Computed values

1. zincite (ZnO), (10-10)-oriented surface, 11.2 Å thick film: DFT-PBE VBM depth below vacuum 5.68 eV; vs measured: ionisation energy = 7.82 eV ((10-10) face)
2. monoclinic HfSeTe (P2/m, No. 10): PBE+D3(BJ) mean layer spacing 6.418 Å
3. monoclinic HfZr7C5N3 (Cm, No. 8): DFT-r2SCAN electronic DOS in a window of about ±0.4 eV centered on the Fermi energy 0.213 states/eV per atom, energy of mixing ΔE_mix (reference states: HfZr7N8 and HfZr7C8, both in space group C2/m) -57.57 meV per atom
4. hexagonal Li2CSe3 (P63/mcm, No. 193), boron incorporated on the carbon sublattice, dopant: B, 25%: DFT-r2SCAN cell length a 6.157 Å, unit-cell parameter c 6.948 Å, mean distance between the dopant and its 3 nearest neighbours 1.952 Å, relative change in mean atomic volume 0.865 %
5. zinc-blende AlAs (F-43m): DFT-PBEsol longitudinal wave velocity of the polycrystalline aggregate 5.814 km s⁻¹, transverse sound velocity v_t of the polycrystalline aggregate 3.266 km s⁻¹, elastic-constant Debye temperature T_D 380.9 K; vs measured: longitudinal speed of sound = 5.7 km/s (approximate, derived from GaAs/AlAs superlattice line frequencies with elastic model, along growth axis, Raman folded acoustic phonons), Debye temperature = 417 K (cubic, 300 K)
6. CoPt2Ni3 (C2/m): DFT-PBE theoretical band gap 0.00 eV
7. monoclinic W2MoS3Se3 (Cm, No. 8): PBE+D3(BJ) volume per atom 18.6 Å3/atom
8. RbC2N3, (100) film, about 9 Å thick, with P for the outermost N: DFT-PBEsol VBM depth below vacuum 5.18 eV
9. rhombohedral GeBi2Te4 (R3m, No. 160), ultrathin sheet, thickness 1 layer: r²SCAN+SOC (remark: doubtful: it includes the strain energy of another functional's geometry) formation energy from the elements -0.10 eV per atom
10. tetragonal BaMn2As2 (I4/mmm, No. 139), lanthanum incorporated on the barium sublattice, 1/5 substitution: DFT-r2SCAN (remark: doubtful) electronic DOS in a window of about ±0.4 eV centered on the Fermi energy 0.221 states/eV per atom
11. monoclinic Bi4S3Te3(010) surface (Cm, No. 8), 6.3 Å thick film: DFT-r2SCAN (remark: doubtful: it includes the strain energy of another functional's geometry) surface energy 0.41 J/m²
12. monoclinic Nb4V2C3(110) surface (C2/m, No. 12), 6.0 Å thick film: DFT-r2SCAN electronic DOS in a window of about ±0.2 eV centered on the Fermi energy 0.836 states/eV per atom